At the HSE06+D3(BJ) level, ordered Mg0.75Zn0.25O (C2/m) shows a theoretical Eg of 4.81 eV.
At the PBEsol level, a (11-20)-oriented surface of ZnCuMgO3 (P3m1) (6.4-Å-thick slab) shows a work function of 4.98 eV.
According to PBEsol, Fe2P-type Pt2Ge (P-62m) has a formation energy of -0.37 eV atom⁻¹.
As measured, TaNO (P21/c) has a = 4.968, b = 5.037, c = 5.185 Å (powder, on the paper's own axes). According to PBE, baddeleyite-type TaNO has a lattice parameter a of 5.009 Å, a lattice constant b of 5.066 Å and a c lattice constant of 5.226 Å.
According to rev-vdW-DF2, a 2D form of WTaS4 (Cm) (1L nanosheet) has a formation energy of -1.08 eV atom⁻¹.
According to PBEsol, a (0 0 1)-oriented surface of monoclinic Co3Se4 (10.6-Å-thick slab) has a DOS near EF (about ±0.2 eV) of 0.911 states/eV per atom and a largest single-site spin moment (m_max) of 0.000 μ_B.
At the optB86b-vdW level, CsO (Immm) shows a theoretical Eg of 1.65 eV.
According to r2SCAN, Se substituting for As in zinc-blende AlAs (F-43m) (1 in 16) (remark: doubtful) has a cell spin magnetic moment of 0.092 μ_B and a largest single-site spin moment (m_max) of 0.001 μ_B.